Simulation summary

alpha-PbO in P4/nmm, sheet, 1 layer; PBE0@PBE; theoretical band gap: 4.33 eV; vs experimental value: bulk PbO (litharge (α, tetragonal), P4/nmm): band gap = 1.9 eV
C3Nb2Ti in Immm; GGA-PBEsol; volume: 10.7 Å³/atom
B2CSe in R3m; rev-vdW-DF2; volume: 11.2 Å³/atom
Al2BiGa2Sb3 in Pmm2; PBE+D3(BJ); volume: 29.8 Å³/atom
LiPd3 in Pm-3m, As_Li, site fraction 1/8; revPBE; density of states within about 0.4 eV of the Fermi level: 0.831 states/eV per atom
MgO(110) slab in Fm-3m, 16.5 Å thick film; WC; theoretical smallest direct gap: 2.187 eV; vs experimental value: bulk MgO (rocksalt, Fm-3m): band gap = 7.5 eV (direct)
Al6GaIn4N12Y in P1, Ga_In^× (site 1 of 4), vs. pure elements, 24 atoms/cell; GGA-PBE (remark: doubtful: it includes the strain energy of another functional's geometry); formation energy: -1.15 eV
C7GeSi8 in Pm, In_Si (site 1 of 8), site fraction 1/16; r²SCAN; substitution energy: 0.82 eV
Hf2GeSiO8 in I-4, neutral O vacancy (next to 1 Si), 24-atom cell; GGA-PBEsol; theoretical widest gap near the Fermi level: 2.437 eV; theoretical gap between filled and empty levels: 2.437 eV
GeSi9 in Cm; r²SCAN; lattice constant a: 12.81 Å; lattice constant b: 3.864 Å; lattice constant c: 9.462 Å
KMnP in P4/nmm, with -1.5% equibiaxial strain applied parallel to (001); GGA-PBE (remark: not the ground state); density of states within about 0.4 eV of the Fermi level: 0.684 states/eV per atom; spin polarisation near the Fermi level: -35.46 %; largest spin moment on one atom: 1.765 μB; vs experimental value: unstrained KMnP (P4/nmm): ordered moment = 3.96 μB (powder, for Mn, 12 K, neutron diffraction)
TiTaCN in R3m, (11-20) surface, 4.6 Å film; GGA-PBE; work function: 3.88 eV
In2SeS in P3m1, sheet, 3 layers; PBE+D3(BJ); cleavage energy: 0.30 J/m2
AsGaILi(11-20) slab in R3m, 12.4 Å thick film; HSE06@PBE; ionization energy: 5.50 eV
Ir3Co7 in P3m1, Ni substituting for Co (site 6 of 7), 4.76% Ni; GGA-PBEsol (remark: doubtful: differences from other cells or methods may come from unequal k-meshes, smearings or other settings); net spin moment of the cell: 33.74 μB
Sb4SeTe5 in C2/m; HSE06@PBE; theoretical band gap: 0.00 eV
Co3O8Zn2 in P6_3mc, Mg_Zn (4-fold site), site fraction 1/4; r²SCAN; net spin moment of the cell: 6.001 μB; largest spin moment on one atom: 0.688 μB
Al2As4Ga3Sb(010) slab in Imm2, 6.2 Å thick film; GGA-PBE; surface energy: 0.61 J/m2
InAl4Sb5 in Cm; r²SCAN; lattice constant a: 7.661 Å; lattice constant b: 4.424 Å; lattice constant c: 18.24 Å
MoO10V2W in P-4; vdW-DF-C09; largest spin moment on one atom: 0.861 μB
CdHgSSe(11-20) slab in R3m, 4.2 Å thick film; GGA-PBE; theoretical band gap: 1.71 eV
InN3ScY(110) slab in I4mm, 7.0 Å thick film; HSE06; theoretical band gap: 1.78 eV
Cd2Te5Zn3 in I-4m2; SevenNet-l3i5 (machine-learned potential); elastic constant C44: 23.01 GPa
PdPtTe2(11-20) slab in R3m, 8.0 Å thick film; GGA-PBEsol; mean distance to the nearest neighbour: 2.604 Å; distance between the film's outermost nuclei: 6.283 Å; shortest distance between two atoms: 2.593 Å